First-principles data

WC-type niobium(III) nitride, +2.25% equibiaxial strain in (0001)
functional: DFT (PBEsol)
average volume per atom: 11.0 Å³/atom
lab value: unstrained NbN (P-6m2): volume = 10.44 Å³/atom (diffraction)

Ag (metallic silver) (Im-3m)
functional: DFT (PBE)
average volume per atom: 17.9 Å³/atom
lab value: Ag (Fm-3m): volume = 16.87 Å³/atom (diffraction)